When epsilon-gallium telluride (P-6m2) is calculated with rev-vdW-DF2, the cell volume per atom is 31 Å³/atom. In experiments on GaTe (C2/m), the volume is 29.94 Å³/atom (diffraction).

When ordered GaP0.5As0.25Sb0.25 (R3m) is calculated with MACE-MPA-0 (machine-learned potential), the cell volume per atom is 24 Å³/atom.

We ran PBE+U on tetragonal strontium titanate and found that its cell volume per atom is 12 Å³/atom. As measured, SrTiO3 (I4/mcm) has a volume of 11.84 Å³/atom (diffraction).

We ran PW91 on orthorhombic platinum silicide and found that its cell volume per atom is 16 Å³/atom. In the lab, it shows a volume of 14.79 Å³/atom (diffraction).

When ordered Cd0.25Hg0.25Zn0.5S (P3m1) is calculated with DFT (PBEsol), the cell volume per atom is 22 Å³/atom.

When KO3Cl phase II (R3m) is calculated with SevenNet-0 (machine-learned potential), the cell volume per atom is 18 Å³/atom. In experiments on KO3Cl (P21/m), the volume is 17.05 Å³/atom (diffraction).

When zincblende mercury selenide is calculated with DFT (PBEsol), the cell volume per atom is 29 Å³/atom. When it is measured, the volume is 27.98 Å³/atom (diffraction).

We ran SevenNet-l3i5 (machine-learned potential) on Sc2AlGa3N6 (C2/m) and found that its cell volume per atom is 10 Å³/atom.